formula	space group	system	experimental value	functional	result
3R-molybdenum diselenide	R3m, rhombohedral	As dopant on a Se site (site 2 of 2), 1 in 24	-	r²SCAN+D3(BJ)	lattice constant a 3.317 Å; lattice constant c 19.09 Å; mean distance from the doped site to its 3 nearest neighbours 2.534 Å; change in volume per atom -1.115 %
cubic niobium-tin	-	Zr dopant on a Nb site, 16.7% Zr	-	r2SCAN	lattice constant a 5.352 Å; mean distance from the doped site to its 14 nearest neighbours 3.127 Å; change in volume per atom 2.874 %
tetragonal Y₂CdSe₄	I4₁/amd, tetragonal	S dopant on a Se site, 1 in 16	-	PBEsol	lattice constant a 8.198 Å; lattice constant c 11.58 Å; mean distance from the doped site to its 4 nearest neighbours 2.689 Å; change in volume per atom -0.804 %
trigonal ordered Sn₀.₂₅Si₀.₂₅Ge₀.₅	P3m1, trigonal	-	-	PBEsol	lattice constant a 4.115 Å; lattice constant c 6.792 Å; density 4.870 g/cm³; mean distance to the nearest neighbour 2.472 Å; shortest distance between two atoms other than H 2.416 Å
monoclinic Sc₄YN₅	C2/m, monoclinic	C dopant on a N site (next to 4 Sc and 2 Y), 10% C	-	r2SCAN	lattice constant a 10.79 Å; lattice constant b 3.252 Å; lattice constant c 7.994 Å; mean distance from the doped site to its 6 nearest neighbours 2.339 Å; change in volume per atom 1.220 %
trigonal Pb₆SeTe₅	P-3m1, trigonal	Sb dopant on a Pb site (site 3 of 3), 1 in 18	-	r2SCAN	lattice constant a 4.580 Å; lattice constant c 22.32 Å; mean distance from the doped site to its 6 nearest neighbours 3.062 Å; change in volume per atom -0.573 %
trigonal ordered Sc₀.₅Ga₀.₅N	P3m1, trigonal	-	-	PBE	lattice constant a 3.368 Å; lattice constant c 10.72 Å; density 4.498 g/cm³; mean distance to the nearest neighbour 2.016 Å; shortest distance between two atoms 1.968 Å
tetragonal SnSi₂Ge₃	I-4m2, tetragonal	-	-	PBEsol	lattice constant a 4.053 Å; lattice constant c 17.22 Å; density 4.611 g/cm³; mean distance to the nearest neighbour 2.456 Å; shortest distance between two atoms other than H 2.427 Å
C15 ZrMo₂	-	-	a = 7.596 Å (C15)	PBE	lattice constant a 7.604 Å
tetragonal Ca₂ZnN₂	I4/mmm, tetragonal	-	a = 3.583, c = 12.658 Å (diffraction)	PBEsol	lattice constant a 3.548 Å; lattice constant c 12.46 Å; density 3.674 g/cm³; mean distance to the nearest neighbour 2.045 Å; shortest distance between two atoms 1.821 Å
orthorhombic TaTi₃Si₄	Pmmm, orthorhombic	-	-	r2SCAN	lattice constant a 3.580 Å; lattice constant b 4.377 Å; lattice constant c 7.551 Å
tetragonal Ru₂Fe₂PdNi₃	P4mm, tetragonal	Ag dopant on a Ni site (site 2 of 3), 16.7% Ag	-	PBE	lattice constant a 2.608 Å; lattice constant c 15.21 Å; mean distance from the doped site to its 12 nearest neighbours 2.686 Å; change in volume per atom 3.312 %